Simulation summary

1. monoclinic S8Sc4Sn (C2/m, monoclinic), (201) face: r2SCAN ionization energy 6.6 eV
2. triclinic AsKO7P2 (P-1, triclinic): HSE06 calculated least direct gap 6.29 eV, calculated band gap with spin-orbit coupling 6.17 eV
3. CeTa3S6 (P6322): r2SCAN calculated band gap 0.5 eV
4. hexagonal In4S3Se (P6_3/mmc, hexagonal): r2SCAN+rVV10 shear modulus 16 GPa, Young's modulus 41 GPa
5. monoclinic AlGa12Os4 (C2/m, monoclinic): r2SCAN net moment 0.0 μB/atom
6. cubic BaGe2Se2Te3 (Fd-3m, cubic): r2SCAN+rVV10 density 5.24 g/cm³, energy above competing phases 62 meV/atom, cohesive energy 3.56 eV/atom
7. trigonal CdO2Zn (P3m1, trigonal): r2SCAN, an upper bound depth of the polar well -18.1 meV per atom, barrier to reversing the polarisation 75.4 meV per atom
8. rhombohedral PtS2 (R-3m, rhombohedral): r2SCAN+D4 net moment 0.0 μB/atom
9. cubic B12Ti (Fm-3m, cubic): r2SCAN energy of formation -0.1 eV/atom
10. monoclinic Ni3P2 (C2/m, monoclinic), (101) face, spin polarisation off: r2SCAN work function 5.0 eV
11. tetragonal Cs3Pb2RbSi2 (I-4c2, tetragonal): r2SCAN energy of formation -0.2 eV/atom
12. orthorhombic PdZr3 (Cmcm, orthorhombic): r2SCAN energy of formation -0.3 eV/atom
13. LaPd4Au (F-43m): r2SCAN calculated band gap 0.0 eV
14. triclinic F5Fe2 (P-1, triclinic): r2SCAN+U (remark: the magnetic order is undecided) largest atomic moment 4.07 μB, magnetisation 0.00 T, lead of parallel spins over the best other order -58 meV per magnetic atom
15. Ni5Mn3O12 (R-3): r2SCAN+U calculated least direct gap 1.31 eV
16. trigonal ISbSrZn (P-3m1, trigonal): r2SCAN shear modulus 9 GPa, Young's modulus 24 GPa
17. KAlTi7O16 (Pm): B3LYP static permittivity 19
18. monoclinic BiRuTe (P2_1/c, monoclinic), (100) face: r2SCAN+rVV10 work function 4.5 eV
19. cubic AsCu3O3 (I-43d, cubic): r2SCAN+U net moment 0.0 μB/atom
20. fluorite HfO2: r2SCAN volume 11 Å³/atom; vs measured: volume = 11.15 Å³/atom (diffraction)
21. tetragonal Al2AsGa2Sb3 (P-4m2, tetragonal): r2SCANh volume 27 Å³/atom
22. tetragonal Al6CaY (P4/mmm, tetragonal): linear response in r2SCAN electron-phonon coupling λ in r2SCAN 0.35
23. NaBaBr3 (Cmcm): r2SCAN electronic permittivity by r2SCAN 3.09
24. orthorhombic Cu2FeGdNi2 (Cmmm, orthorhombic), (110) face: r2SCAN surface energy 1.8 J/m2